DFT results

r2SCAN+U predicts that B4Ho2NiO10 (space group P2_1/c, No. 14) has an occupation n_2p per O atom of 4.9 and an occupied O 2p band center relative to the valence band maximum of -3.53 eV. r2SCAN+rVV10 gives AsBi3Sr6 (space group P2_1/c, No. 14) a CBM effective mass of 0.14 m_e. r²SCAN gives BaF5Y (space group P-1, No. 2) an E_hull of 38 meV per atom, a cohesion energy of 5.86 eV atom⁻¹ and a volumetric mass density of 5.17 g cm⁻³. r²SCAN gives B5Ir6Y (space group C2/m, No. 12) an absorption cross section per particle volume (C_abs/V) for a small sphere immersed in water, 400 to 700 nm of 13 μm²/μm³ and an absorption cross section per particle volume (C_abs/V) for a small sphere immersed in water, 700 to 1350 nm of 4.1 μm²/μm³. r²SCAN predicts that CuPbTm (space group P6_3mc, No. 186) has a plasma frequency ωp of 2.18 eV, an rms Fermi velocity ⟨v_F²⟩^(1/2) of 5.80 ×10⁵ m/s, a ρ0 × λ of 65.4 ×10⁻¹⁶ Ω m², a lowest Drude plasma frequency of 1.47 eV, a maximum plasma frequency of 2.46 eV and a best-axis ρλ of 53.2 ×10⁻¹⁶ Ω m². r²SCAN predicts that YCo(CN)6 (space group P63/mmc) has an electron mass m* in the basal (ab) plane of 1.8 m_e and an electron effective mass along c of 1.6 m_e. r2SCAN shifted to the HSE06 gap gives CuOSbSe (space group Aem2, No. 39) a real part of the refractive index for E ∥ a at 589 nm of 3.75, a refractive index nb at 589 nm of 3.52 and a refractive index at 589 nm for light polarized along c of 3.91. r²SCAN predicts that Ca5Sr4 (space group I4/mmm, No. 139) has a Sr magnetic moment of 0.06 μB. r2SCAN+rVV10 gives BiBr6Li3 (space group C2, No. 5) a closest Li–Br contact distance of 2.69 Å and a closest Bi–Br contact distance of 2.83 Å. r²SCAN gives BaPdSn2Ge (space group I4mm) a Ba 5d partial density of states at the Fermi level per eV per Ba atom of 0.23, a Pd 4d partial density of states at the Fermi level per eV per Pd atom of 0.17, a Sn 5s partial density of states at the Fermi level per eV per Sn atom of 0.055, a Sn 5p partial density of states at the Fermi level per eV per Sn atom of 0.31, a Ge 4s partial density of states at the Fermi level per eV per Ge atom of 0.029 and a Ge 4p partial density of states at the Fermi level per eV per Ge atom of 0.36. r²SCAN predicts that Cl3Li13N10P4 (space group Fm-3m, No. 225) has an average Bader volume of Li of 3.3 Å³, an average Bader volume of P of 3.5 Å³, an average Bader volume of N of 17.8 Å³ and an average Bader volume of Cl of 32.3 Å³. r2SCAN+rVV10 predicts that Ag2Br5Na3 (space group I4/mmm, No. 139) has an electron mass m* in the basal (ab) plane of 0.28 m_e and an electron effective mass along c of 0.36 m_e. r²SCAN gives NiAs-type CrSe (space group P63/mmc) a bulk modulus B of 85 GPa. r²SCAN predicts that MnRhRuSn (space group F-43m, No. 216) has a bulk modulus B of 194 GPa. r2SCAN+rVV10 predicts that AgCrRb2Se4 (space group Fddd, No. 70) has a closest Cr–Se contact distance of 2.29 Å, a closest Ag–Se contact distance of 2.60 Å and a closest Rb–Se contact distance of 3.43 Å. r²SCAN predicts that Ga4Ru5Sc (space group P4/mmm, No. 123) has a formation energy from the elements of -0.37 eV atom⁻¹. r²SCAN predicts that ZrNb2Ir (space group F-43m) has a reflectivity (450 nm) of 63 %, a reflectivity (550 nm) of 63 %, a reflectivity (633 nm) of 64 % and a reflectivity (650 nm) of 64 %. r2SCAN+U gives Tl3Cd2VF9 (space group P-3m1) an occupation n_3d per V atom of 3.4, an occupied V 3d band center relative to the valence band maximum of -0.69 eV, an occupation n_2p per F atom of 5.7 and an occupied F 2p band center relative to the valence band maximum of -5.98 eV. r²SCAN gives MgScSn (space group Pnma, No. 62) an absolute local spin moment on Sc including SOC of 0.24 μB and a net spin magnetic moment including spin–orbit interaction of 0.46 μB per formula unit. r²SCAN predicts that In9ScY2 (space group P4/mmm, No. 123) has a closest In–In contact distance of 3.17 Å, a closest Sc–In contact distance of 3.17 Å and a closest Y–In contact distance of 3.24 Å. HSE predicts that AlO6Sr2W (space group I4/mmm, No. 139) has a calculated lowest direct bandgap of 1.20 eV. r²SCAN gives Sr2CaCu4O8 (space group Cmmm) an imaginary dielectric function ε2 (interband only) at 0.5 eV of 7.1, an imaginary dielectric function ε2 (interband only) at 0.75 eV of 2.0, an imaginary dielectric function ε2 (interband only) at 1 eV of 4.2, an imaginary dielectric function ε2 (interband only) at 1.25 eV of 6.3, an imaginary dielectric function ε2 (interband only) at 1.5 eV of 6.7 and an imaginary dielectric function ε2 (interband only) at 2 eV of 4.8. r²SCAN gives Ba2LuO4 (space group I4/mmm) a bulk modulus B of 97 GPa. r²SCAN predicts that GeMgRh (space group Pnma, No. 62) has a calculated energy band gap of 0.00 eV. r²SCAN predicts that EuF18K2Nb6 (space group R-3, No. 148) has an occupation n_4d per Nb atom of 3.2, an occupied Nb 4d band center relative to the valence band maximum of -4.79 eV, an occupation n_2p per F atom of 5.6 and an occupied F 2p band center relative to the valence band maximum of -8.06 eV. r²SCAN gives In5Sr4Y (space group P4/mmm, No. 123) a shear modulus G of 20.8 GPa, a Young's modulus E of 52.2 GPa, a Poisson's ratio of 0.25, a volumetric mass density of 5.28 g cm⁻³, a modulus of hydrostatic compression of 35.3 GPa and an AU of 2.1. r²SCAN predicts that ScRu2In (space group P4/mmm) has a volume per atom of 16.3 Å³ per atom. r2SCAN+rVV10 gives C15H8F2O (space group Pmn2_1, No. 31) a m*h,b of 19 m_e. r²SCAN gives Bi3O16V4Y (space group C222, No. 21) a linear pressure coefficient of Eg of -31.9 meV/GPa, a calculated dE_g/d ln V of 3.97 eV and a modulus of hydrostatic compression of 124 GPa. r²SCAN predicts that MgO (space group P6_3/mmc, No. 194) has a Pugh's ductility index (B/G) of 1.59, a speed of sound (longitudinal) of 9.21 km s⁻¹, a shear wave velocity of 5.39 km s⁻¹, an average sound speed v_avg of 5.98 km s⁻¹, a TD of 845 K and a theoretical minimum κL of 2.5 W/m-K. In experiments on MgO (Fm-3m), the longitudinal speed of sound is 9.71 km/s (Voigt-Reuss-Hill average of measured elastic constants), the transverse speed of sound is 5.968 km/s (polycrystal, 99.95% dense, 295 K, ultrasonic interferometry) and the Debye temperature is 946 K (calorimetric, low-temperature limit). r²SCAN predicts that HfS3Sc (space group P2_1/m, No. 11) has an occupation n_3d per Sc atom of 1.8, an occupation n_5d per Hf atom of 2.8, an occupation n_3p per S atom of 4.7 and a sulfur 3p band centre (filled states only, Fermi level at zero) of -4.40 eV. r²SCAN gives Sr3Zn4 (space group Immm, No. 71) a C11 of 50.5 GPa, a C12 of 23.5 GPa, a C13 of 27.8 GPa, a C22 of 34.6 GPa, a C23 of 23.4 GPa and a C33 of 34.6 GPa.